Calculated properties

Q: What does PBE0@PBE give for the (010) facet of ordered Ga<sub>0.75</sub>Al<sub>0.25</sub>As (Cm) (9.9 Å film)?
A: The electron affinity χ is 3.4 eV.

When bulk Sb2Se3 (Pnma) is measured, the band gap is 1.2 eV (300 K).
Q: What does HSE give for a 2D form of rhombohedral antimony selenide (1 layer)?
A: The computed band gap is 1.0 eV.

Task: estimate the LDA result for a neutral O vacancy (4-fold site) in Hf3TiO8 (I-42m) (24-atom cell, from the pure elements).
Answer: defect formation enthalpy ΔH<sub>f</sub> 6.3 eV

Q: What does GGA-PBE give for the sodium manganese nickel chloride Na<sub>4</sub>MnNiCl<sub>8</sub> (P2/m)?
A: The net magnetic moment μ is 0.5 μB per atom.

Task: estimate the GGA-PBE result for ordered KTa<sub>0.5</sub>Nb<sub>0.5</sub>O<sub>3</sub> (Fm-3m) (remark: doubtful: it includes the strain energy of another functional's geometry).
Answer: ΔE<sub>f</sub> -2.6 eV per atom

Q: What does GGA-PBE give for neutral antisite Sn on the Te sublattice (Sn<sub>Te</sub>) in CdSeSnTe (R3m) (28-atom cell)?
A: The mean density of states in a window of roughly ±0.4 eV centred on E<sub>F</sub> is 0.237 states/eV per atom.

Q: What does r²SCAN give for the (10-10) facet of hafnium niobium aluminum carbide HfNbAlC (P-3m1) (5.5 Å film)?
A: The work function is 4.3 eV.

Task: estimate the GGA-PBE result for Sn substituting for P in KTiPBr2 (P-6m2) (1 in 7) (remark: doubtful: it includes the strain energy of another functional's geometry).
Answer: substitution energy 0.6 eV

Experiment gives EuO (Fm-3m) a C11 of 192 GPa (single crystal, 78 K, ultrasonic velocities), a C12 of 42.5 GPa (single crystal, 78 K, ultrasonic velocities) and a C44 of 54 GPa (ultrasonic velocity).
Task: estimate the MACE-MPA-0 (machine-learned potential) result for rock-salt europium monoxide.
Answer: Voigt–Reuss–Hill shear modulus 61.93 GPa, Hill-averaged Young's modulus 153.5 GPa, elastic stiffness constant C<sub>11</sub> 184.7 GPa, elastic stiffness constant C<sub>12</sub> 54.74 GPa, elastic stiffness constant C<sub>44</sub> 59.99 GPa and Poisson's ratio (Hill) 0.239

Task: estimate the HSE06@PBE result for a sheet of WMo2S6 (Cm) (2 layers) (remark: doubtful).
Answer: E<sub>vac</sub> − E<sub>VBM</sub> 5.6 eV

Q: What does GGA-PBEsol give for the (010) facet of ordered Sr<sub>0.5</sub>Ca<sub>0.5</sub>Cd<sub>2</sub>Sb<sub>2</sub> (C2/m) (7.0 Å film)?
A: The average nearest-neighbor distance is 2.903 Å, the film thickness t from the outermost nuclear positions is 5.158 Å and the smallest interatomic separation is 2.810 Å.

Task: estimate the GGA-PBEsol result for a Mg dopant on a Ga site (Mg<sub>Ga</sub>) in alpha-gallium oxide (1 in 16).
Answer: a 5.015 Å, cell length c 13.47 Å, average bond length at the dopant site (6 nearest neighbors) 2.066 Å and relative change in volume per atom 0.491 %

Task: estimate the PBE+D3 result for a 2D form of monoclinic indium monoselenide (C2/m) (1 layer).
Answer: cleaving energy 0.4 J/m2

Q: What does GGA-PBEsol give for a neutral N interstitial defect (N<sub>i</sub>) in rhombohedral antimony (32-atom cell)?
A: The maximum host-atom displacement is 0.804 Å.

Task: estimate the GGA-PBE result for Sr<sub>2</sub>MgIn<sub>3</sub>Ag<sub>2</sub> intermetallic (I4mm).
Answer: computed band gap 0.0 eV

Q: What does GFN1-xTB (tight binding) give for Ti3SeS2 (P-6m2)?
A: The mean density of states in a window of roughly ±0.4 eV centred on E<sub>F</sub> is 2.718 states/eV per atom.

Task: estimate the GGA-PBE result for ordered LiZn<sub>0.75</sub>Cd<sub>0.25</sub>P (P-43m).
Answer: K<sub>0</sub> 61 GPa

Task: estimate the EAM (force field) result for CoAg intermetallic (P-6m2).
Answer: volume per atom 14 Å^3/atom

Q: What does PBE+D3(BJ) give for HfSe<sub>3</sub>SnTe (P3m1)?
A: The ΔE<sub>f</sub> is -0.7 eV per atom.

Task: estimate the GGA-PBEsol result for the (010) facet of Zr<sub>2</sub>PtNi intermetallic (Amm2) (8.4 Å film).
Answer: surface energy per unit area 2.0 J/m2

Q: What does PBE+rVV10L give for Ru substituting for Co (next to 6 Si and 2 Zr) in Zr3Co2Ni2Si5 (Pmm2) (1 in 4) (remark: doubtful: the average over energy may be far from the value at the Fermi level itself, and can even change the other way)?
A: The mean density of states in a window of roughly ±0.4 eV centred on E<sub>F</sub> is 0.384 states/eV per atom.

Task: estimate the GGA-PBE result for ordered MgCd<sub>0.5</sub>Zn<sub>0.5</sub>CuO<sub>3</sub> (Cm).
Answer: mean density of states in a window of roughly ±0.4 eV centred on E<sub>F</sub> 0.436 states/eV per atom, spin polarisation in the vicinity of the Fermi level -67.81 %, maximum spin magnetic moment on a single atom 0.589 Bohr magnetons and mixing enthalpy with respect to Cm Mg<sub>2</sub>CdZn<sub>3</sub>O<sub>6</sub> and Cm Mg<sub>2</sub>CdCu<sub>3</sub>O<sub>6</sub> 16.37 meV atom⁻¹

Task: estimate the GGA-PBEsol result for a neutral Cu interstitial defect (Cu<sub>i</sub>) in grattarolaite (Fe<sub>3</sub>O<sub>7</sub>P) (33-atom cell, from the pure elements) (remark: not the ground state; doubtful).
Answer: defect formation enthalpy ΔH<sub>f</sub> 0.6 eV

Q: What does GGA-PBE give for the neutral As vacancy (V<sub>As</sub>) (next to 3 Al and 1 Ga) in ordered Ga<sub>0.2</sub>Al<sub>0.8</sub>As (I-4) (30-atom cell, from the pure elements) (remark: doubtful: it includes the strain energy of another functional's geometry)?
A: The defect formation enthalpy ΔH<sub>f</sub> is 3.6 eV.

Q: What does PW91 give for the (010) facet of TaWMo<sub>2</sub> intermetallic (Cmm2) (11.4 Å film)?
A: The mean density of states in a window of roughly ±0.2 eV centred on E<sub>F</sub> is 0.737 states/eV per atom.

Task: estimate the GGA-PBE result for the neutral Pd vacancy (V<sub>Pd</sub>) (next to 4 Se) in ordered PdTe<sub>0.5</sub>Se<sub>1.5</sub> (P2<sub>1</sub>) (24-atom cell).
Answer: mean outward displacement of first-shell atoms from the defect site -0.051 Å and maximum host-atom displacement 0.360 Å

Q: What does SCAN give for Al<sub>3</sub>As<sub>4</sub>Ga<sub>3</sub>Sb<sub>2</sub> (Cm)?
A: The directionally averaged hole effective mass (harmonic mean) is 0.128 m0.

Task: estimate the HSEsol result for the tin zinc oxide Sn<sub>3</sub>ZnO<sub>4</sub> (Pmm2).
Answer: computed band gap 0.9 eV

Task: estimate the GGA-PBE result for the (0001) facet of hexagonal close-packed zinc (12.0 Å film).
Answer: mean density of states in a window of roughly ±0.2 eV centred on E<sub>F</sub> 0.160 states/eV per atom

When ZnCO3 (R-3c) is measured, the volume is 9.39 Å³/atom (diffraction).
Q: What does PET-OMAD-S (machine-learned potential) give for smithsonite (zinc carbonate)?
A: The volume per atom is 9 Å^3/atom.

Task: estimate the GGA-PBE result for ordered Sn<sub>0.5</sub>Ge<sub>0.5</sub>F<sub>2</sub> (C222<sub>1</sub>).
Answer: directionally averaged hole effective mass (harmonic mean) 1.786 m0

Task: estimate the LDA result for the tungsten molybdenum silicide WMo<sub>2</sub>Si<sub>6</sub> (C222).
Answer: a 4.564 Å, unit cell dimension b 7.899 Å, cell length c 6.556 Å, ρ 7.647 g/cm3, average nearest-neighbor distance 2.544 Å and smallest interatomic separation 2.535 Å